Calculated properties

According to r2SCAN+U, rhombohedral MgW$_9$O$_{24}$ (R3) has a shear modulus of 22 GPa and a Young's modulus of 58 GPa.
According to r²SCAN, FeS (Fmmm) has a volume of 18.9 Å³/atom. In experiments on FeS (P-62c), the volume is 15.11 Å³/atom (diffraction).
According to HSE, ZnGaF3 (R-3c) has a calculated least direct gap of 4.72 eV and a calculated band gap with spin-orbit coupling of 4.72 eV.
According to r2SCAN+rVV10, monoclinic VCr$_2$CoAs$_3$ (P2$_1$/m) has a largest atomic moment of 2.97 μB, a magnetisation of 0.00 T, a size of the spin polarisation at Fermi level of 0.00 % and a lead of parallel spins over the best other order of -53 meV per magnetic atom.
According to diffusion Monte Carlo on cohesion (with LDA's fixed nodes), rhombohedral CaMgSe$_2$ (R$\bar{3}$m) has a cohesive energy by diffusion Monte Carlo of 4.05 eV per atom.
At the r²SCAN level, Sc6HfN6 (R-3) shows a volume of 12.4 Å³/atom.
At the r2SCAN+U level, orthorhombic Ni$_3$ZrO$_5$ (Pmma) shows an energy of formation of -2.05 eV/atom.
At the r²SCAN level, fluorite-type MgF2 (Fm-3m) shows a net moment of 0.00 μB/atom.
At the r2SCAN+rVV10 level, Ge2Se5 (P41212) shows a volume of 29.9 Å³/atom.
At the r2SCAN, harmonic level, trigonal Sr$_9$Ga$_{20}$O$_{34}$Cl$_{10}$ (P$\bar{3}$) shows a lowest optical phonon at Γ (negative if imaginary) by r2SCAN of 18 cm⁻¹, a highest phonon at Γ without the LO shift by r2SCAN of 911 cm⁻¹, a lowest phonon among the waves that double the cell (negative if imaginary) by r2SCAN of -19 cm⁻¹, a most imaginary phonon (negative, or 0 if there is none) by r2SCAN of -19 cm⁻¹ and a top of the phonon spectrum by r2SCAN of 911 cm⁻¹.
At the the learned potential PET-MAD, at its own relaxed structure and not DFT's level, Ag2RhHfO5 (#14) shows a volume in a learned potential, at its own relaxed structure of 12.16 Å³ per atom, a formation energy in a learned potential, at its own relaxed structures of -1.532 eV per atom and an energy above rivals in a learned potential, at its own relaxed structures of 104 meV per atom.
At the r²SCAN level, orthorhombic TaMn$_2$Fe$_6$ (Imm2) shows a bulk modulus of 152 GPa.
At the r²SCAN level, monoclinic Sr$_2$YAlO$_5$ (P2$_1$) shows an energy of formation of -3.36 eV/atom.
At the r2SCAN+rVV10 level, rhombohedral NiHf$_2$GeTe$_5$ (R$\bar{3}$m) shows an energy of formation of -0.67 eV/atom.
According to r2SCAN+rVV10, CsPbVSe4 (P212121) has an energy of formation of -0.94 eV/atom.
According to r²SCAN, hexagonal WN$_2$ (P$\bar{6}$m2) has a shear modulus of 241 GPa and a Young's modulus of 597 GPa.
At the r²SCAN level, triclinic Zn$_2$HfGeO$_6$ (P$\bar{1}$) shows a net moment of 0.00 μB/atom.
At the r²SCAN level, orthorhombic Ti$_7$Mn$_2$Cu$_3$O$_2$ (Imma) shows an energy above competing phases of 26 meV/atom and a states at Fermi level of 0.54 per eV per atom.
At the r²SCAN level, tetragonal Mn$_2$Ga$_5$ (P4/mbm) shows a shear modulus of 60 GPa and a Young's modulus of 145 GPa.
At the r2SCAN+rVV10 level, monoclinic SiAs$_2$Se$_5$ (C2) shows a calculated least direct gap of 2.10 eV.
At the r²SCAN level, orthorhombic Zr$_9$C (Cmmm) shows a density of 6.44 g/cm³, an energy above competing phases of 46 meV/atom, a cohesive energy of 6.06 eV/atom and a states at Fermi level of 0.63 per eV per atom.
According to r2SCAN+rVV10, monoclinic Si$_3$As$_2$S$_3$ (C2) has a net moment of 0.00 μB/atom.
According to r²SCAN, the (010) surface of LaCo4Al (Cmmm) has a surface energy of 1.41 J/m2.
According to PBEsol+DMFT at 600 K with a fixed double counting, paramagnetic, ThMnSiH (P4/nmm) (double counting: fixed, bands: pbesol, kelvin: 600) has a paramagnet's gap by DMFT of 0.0 eV, a paramagnet's largest lasting local moment along one axis by DMFT of 2.40 μB and a largest instantaneous local moment along one axis by DMFT of 2.88 μB.
According to r2SCAN+rVV10, SrHg2As2 (P-3m1) has a bulk modulus of 53 GPa.
At the r²SCAN level, orthorhombic Y$_3$ThSbO$_5$ (Imm2) (remark: without spin-orbit coupling) shows a calculated band gap of 0.00 eV.
At the the RPA on a reaction (on r2SCAN's orbitals) level, hexagonal FeNiP (P$\bar{6}$2m) (reaction: uptake_S) shows an energy given off on taking up solid S by the RPA of 0.71 eV per S atom.
According to r2SCAN+rVV10, trigonal SnMoSe$_5$ (P3) has a volume of 24.0 Å³/atom.
According to r²SCAN, V2(CN2)N2 (C2/m) has a volume of 11.1 Å³/atom.
At the r2SCAN+U+rVV10 level, FeNbO2F4 (P21) shows an energy of formation of -2.87 eV/atom.
At the r²SCAN level, tetragonal ZrMn$_2$FeIr$_4$Ga$_2$ (P4/mmm) shows a volume of 14.4 Å³/atom.
According to r²SCAN, monoclinic AcMnN$_2$ (C2) has a calculated least direct gap of 0.40 eV.